| crystal | symmetry | method | result | experimental value |
|---|---|---|---|---|
| CrMnS₂ | P4/mmm | GGA-PBE | density 4.353 g/cm³; mean distance to the nearest neighbour 2.531 Å; lattice constant a 3.580 Å; lattice constant c 5.092 Å; mean distance from the S site to its 6 nearest neighbours 2.536 Å | - |
| open-framework elemental silicon (Si24) | Cmcm | DFT-LDA | volume 21.5 Å³/atom | Si (Fd-3m): volume 20.02 Å³/atom (298 K, diffraction) |